With PBE+D3(BJ), we obtain for CuPt-ordered Ga2PAs a calculated Eg of 1.0 eV. Experiment gives Ga2PAs (alloy, F-43m) a band gap of 2.0 eV (300 K).
Calculations on CuInO (Cmme) (at 6 GPa) with PBEsol yield a mean atomic volume of 15 Å³ per atom.
Calculations on In4Se3S (P3m1) with PBE+D3(BJ) yield an elastic stiffness c13 of 13.28 GPa, an elastic stiffness c33 of 39.66 GPa, an elastic stiffness c44 of 9.33 GPa and a Voigt-Reuss-Hill Poisson ratio ν_VRH of 0.277.
Calculations on lonsdaleite Si with MACE-MPA-0 (machine-learned potential) yield a shear sound speed (polycrystalline) of 4.840 km/s and an elastic Debye temperature θD of 583.5 K. Experiment gives Si (Fd-3m) a transverse speed of sound of 5420 m/s (average value) and a Debye temperature of 645 K (single crystal, 280 K).
Calculations on Au2Ni5Fe4Dy (P4/mbm) with PBE yield a formation energy of -0.1 eV per atom.
With PBEsol, we obtain for KH2PO3S (Cm) a frequency of the lowest Γ-point optical mode (negative values denote imaginary frequencies) of 82.92 1/cm, an average ε∞ of 2.797 and an orientationally averaged refractive index in the long-wavelength limit of 1.672.
Calculations on Mn3Ge (P63/mmc) with r2SCAN (remark: doubtful) yield a density of states within about 0.2 eV of the Fermi energy of 0.943 states/eV per atom and a spin polarization ratio near the Fermi energy of -1.38 %.
Calculations on Li2TaNbO6 (C2/m) with PBE yield a calculated Eg of 3.7 eV.
With PBEsol, we obtain for Pt a mean atomic volume of 15 Å³ per atom. As measured, it has a volume of 15.09 Å³/atom (diffraction).
Calculations on B4N3As (P-6m2) with rev-vdW-DF2 yield a formation energy of 0.2 eV per atom.
Calculations on PbSi6C7 (R3m) (-0.5% biaxial strain in the (0001) plane) with PBEsol yield a mean atomic volume of 11 Å³ per atom.
With PBEsol, we obtain for Al3As2Sb (P3m1) (on the lattice of Ga3As2Sb) a hole effective mass (harmonic mean over directions) of 0.272 mₑ.
Calculations on a 2D form of HfSeS with RPBE yield an ionisation energy of 5.8 eV.
With WC, we obtain for Al12CuAgIr2 (P3m1) (remark: doubtful: it includes the strain energy of another functional's geometry) a formation energy of -0.3 eV per atom.
With r2SCAN, we obtain for Ag2SrO2 (I41/amd) an average electron effective mass of 0.87 mₑ.
With LDA (VWN), we obtain for Ta2HfC3 (P-3m1) (-1.2% biaxial strain in the (0001) plane) a calculated Eg of 0.0 eV.